Simulation summary

According to r²SCAN, CaCuSi [P6̄m2] has a net moment of 0.00 μB per atom. According to r²SCAN+U, PmNiO₃ [Pnma] (remark: 4f moments left out) has a net moment of 0.20 μB per atom. According to r²SCAN, CaThAl4 [P6/mmm] has a net moment of 0.00 μB per atom. At the r²SCAN+rVV10 level, Cs₄CaCl₆ [R3̄c] shows a net moment of 0.00 μB per atom. At the PBE level, TiVRhAl [F4̄3m] shows a net moment of 0.75 μB per atom. At the r²SCAN level, monoclinic double perovskite Sr₂YbNbO₆ shows a net moment of 0.00 μB per atom. At the r²SCAN level, Ti₂MnSi₂ [C2/m] shows a net moment of 0.00 μB per atom. At the r²SCAN level, TlV3O8 [P21/m] shows a net moment of 0.00 μB per atom. According to r²SCAN+rVV10, CsAuCl4 [C2/c] has a net moment of 0.00 μB per atom. At the r²SCAN+rVV10 level, Cs₆Fe₄O₉ [P1] shows a net moment of 0.00 μB per atom. At the r²SCAN+U level, FePdF5 [C2/c] shows a net moment of 0.00 μB per atom. At the PBE level, NaReSiN₄ [I4̄] shows a net moment of 0.00 μB per atom. At the r²SCAN+rVV10 level, In₃TaS₂ [P6̄m2] shows a net moment of 0.00 μB per atom. According to r²SCAN, La2ZnIrO6 [P21/c] (remark: the magnetic order is undecided) has a net moment of 0.10 μB per atom. According to HSE06, LiCuThSe₃ [Cmcm] has a net moment of 0.00 μB per atom. At the PBE level, MgTi₂Co₄Be [P4/mmm] shows a net moment of 0.00 μB per atom. According to PBE, Ta₄Os₂B₃ [Pmma] has a net moment of 0.00 μB per atom. According to PBEsol, UNb₂B₄ [Immm] has a net moment of 0.00 μB per atom. At the r²SCAN level, Nb2CS MAX phase [P63/mmc] shows a net moment of 0.00 μB per atom. According to r²SCAN, TlYF₆ [Amm2] has a net moment of 0.00 μB per atom. At the r²SCAN level, CePd₂P₂ [I4/mmm] shows a net moment of 0.00 μB per atom. Experiment gives it a saturation moment per atom of 0.386 μB (ThCr2Si2-type tetragonal, single crystal, VSM magnetometry). According to r²SCAN+rVV10, TlO [R3̄m] has a net moment of 0.00 μB per atom. At the r²SCAN+rVV10 level, 3R-tantalum carbosulfide shows a net moment of 0.00 μB per atom. At the r²SCAN level, RbNaBe₂F₆ [C2/m] shows a net moment of 0.00 μB per atom.